Simulation summary

Within PBEsol, B2NAs [P-4m2] (+1% biaxial strain in the (110) plane, other dimensions held) (remark: without LO-TO splitting) is found to have a highest-frequency Γ mode without LO–TO splitting of 823 1/cm.
Within revPBE, monoclinic RbBiO2 [No. 15] is found to have a calculated minimum vertical band gap of 2.250 eV.
tetragonal KLiTe [No. 129] was studied in WC (remark: doubtful), where its direction-averaged hole mass mh (harmonic mean) equals 0.614 mₑ.
LiBr [Pm-3m] was studied in PBEsol, where its E_f equals -1.41 eV atom⁻¹. Measurements on LiBr (NaCl type, Fm-3m) find a formation enthalpy of -83.9 kcal/mol (298 K).
Within r2SCAN, a nanosheet of ordered TiS0.5Se1.5 (+1.5% uniaxial strain in its plane, at right angles to a shortest lattice vector) is found to have a WF of 5.42 eV.
beta-TaNO (-0.8% biaxial strain in the (010) plane) was studied in HSE06@PBE, where its calculated minimum vertical band gap equals 3.397 eV. In the lab, unstrained TaNO (P21/c) shows a smallest direct gap of 2.67 eV (powder, optical).
monoclinic Y2Sc4InN7 [No. 8] was studied in PET-OMAD-S (machine-learned potential), where its V/N equals 12.2 A^3/atom.
Within WC, smithsonite (ZnCO3) (-3.6% uniaxial strain along [0001], other dimensions held) is found to have a calculated bandgap of 3.77 eV.
rhombohedral CSi7 [No. 160] was studied in r2SCAN, where its near-Fermi-level density of states (DOS, window half-width ≈ 0.2 eV) equals 0.040 states/eV per atom.
Within r2SCAN, trigonal Pb4Nb2O9 [No. 164] (at 8 GPa) is found to have a relative change in volume ΔV/V0 of -7.304 %.
Within PBEsol, monoclinic CoCu3Al5 [No. 10] (at 4 GPa) is found to have a d_max from Al to its first coordination shell of 2.901 Å and a relative change in volume ΔV/V0 of -3.483 %.
Within HSE06@PBE, a sheet of Sn2GeSe6 (+1.5% biaxial strain in its plane) is found to have an E_vac − E_VBM of 6.40 eV.
Within PBE+U, monoclinic RbK5Mn2O7 [No. 7] is found to have a V/N of 19.5 A^3/atom.
Within r2SCAN, a nanosheet of WSeTe (-2.4% biaxial strain in its plane) is found to have a strain-induced change in total energy of 16.64 meV per atom and a mean in-plane stress (σxx + σyy)/2 (negative in compression) of -3.454 N/m.
Within PBE+D3(BJ), monoclinic BiSb3Te6 [No. 8] (+2.4% biaxial strain in the (100) plane) is found to have a d_max from Bi to its first coordination shell of 3.220 Å and a strain component in the direction normal to (100) of -2.599 %.
Within GFN1-xTB (tight binding), trigonal NbWS3Se [No. 156] is found to have an incompressibility of 54 GPa.
monoclinic SrAl4O7 [No. 15] (-3.6% uniaxial strain along [100], other dimensions held) was studied in PBEsol, where its average nearest-neighbor distance equals 1.800 Å, its shortest O–neighbor distance in the first coordination shell equals 1.722 Å and its d_max from O to its first coordination shell equals 1.805 Å.
Within PBE0, CuGaW2O8 [C2/c] (-1% biaxial strain in the (100) plane) is found to have a calculated bandgap of 2.45 eV.
rock-salt CsCl was studied in LDA, where its V/N equals 38.4 A^3/atom. Measurements on it find a volume of 43.24 Å³/atom (diffraction).
Within PBEsol, cubic perovskite SrCoO3 (+1% biaxial strain in the (111) plane) is found to have a near-Fermi-level density of states (DOS, window half-width ≈ 0.2 eV) of 0.669 states/eV per atom, a spin polarization P close to the Fermi level of -74.57 %, a largest atomic spin magnetic moment of 1.825 Bohr magnetons, a strain-induced change in total energy of 2.177 meV per atom and an average in-plane stress (tensile positive) of 3.368 GPa. Experiment gives SrCoO3 (cubic perovskite, Pm-3m) an ordered moment of 2.5 μB (single crystal, for Co, high-pressure synthesis).
monoclinic Ti2CoNiSi2 [No. 11] was studied in PBE, where its E_f equals -0.83 eV atom⁻¹.
Within PBEsol, orthorhombic Ga2InN3 [No. 71] is found to have an incompressibility of 206 GPa.
Within PBE, orthorhombic ordered Zr0.5Hf0.5Cu [No. 51] (on the lattice of ZrTiCu2) is found to have a calculated bandgap of 0.00 eV.
Within PBE+D3(BJ), Sn4S5Se3 [P3m1] (-4.5% biaxial strain in the (0001) plane) is found to have a V/N of 22.3 A^3/atom.